Calculated properties

InFe₇N₂ (Fm3̄m, no. 225), +1.5% equibiaxial strain in (001) | PET-OMat-S (machine-learned potential) | volume 11.5 Å³ per atom
Mo₆NbTaTi (P312, no. 149), -1.5% equibiaxial strain in (0001) | r2SCAN | volume 16.0 Å³ per atom
NbMo (C2/m) | PBEsol | volume 16.3 Å³ per atom
PdTi₅ (P4/mmm, no. 123) | PBEsol | volume 16.1 Å³ per atom
Mg₄Cd₂S₅Se (P3m1, no. 156) | r2SCAN | volume 24.1 Å³ per atom
Ga₂MgTe₄ (I422, no. 97), at 2 gigapascals | LDA | volume 27.0 Å³ per atom
YCoIr4 (Cmmm) | r2SCAN | volume 16.4 Å³ per atom
Hg₃CdSTe₃ (Pmm2, no. 25) | r2SCAN | volume 32.8 Å³ per atom
TiNb4 (C2/m), +1.6% uniaxial strain along [100] | PET-OMat-S (machine-learned potential) | volume 18.1 Å³ per atom
carbon dioxide (R3̄c, no. 167), at 2 gigapascals | HSE06+D3 | volume 12.9 Å³ per atom [measured: CO2 (Pa-3) at ambient pressure: volume = 14.82 Å³/atom (150 K, diffraction)]
Co₂YLaCSi₂ (Cm, no. 8) | r2SCAN | volume 16.4 Å³ per atom
Nb4VC3 (P63/mmc) | r2SCAN | volume 13.0 Å³ per atom
C₈H₆F₃NO (P1̄, no. 2), at 3 gigapascals | rVV10 | volume 8.4 Å³ per atom [measured: C8H6F3NO (P-1) at ambient pressure: volume = 10.30 Å³/atom (150 K, diffraction)]
carbon diselenide (R3̄c, no. 167) | rev-vdW-DF2 | volume 28.9 Å³ per atom
CdHgSSe (P3m1), -0.8% biaxial strain in the (0001) plane | PBEsol | volume 26.6 Å³ per atom
Ti₂Hf₃Pb₅O₁₅ (R3m, no. 160) | r2SCAN | volume 13.5 Å³ per atom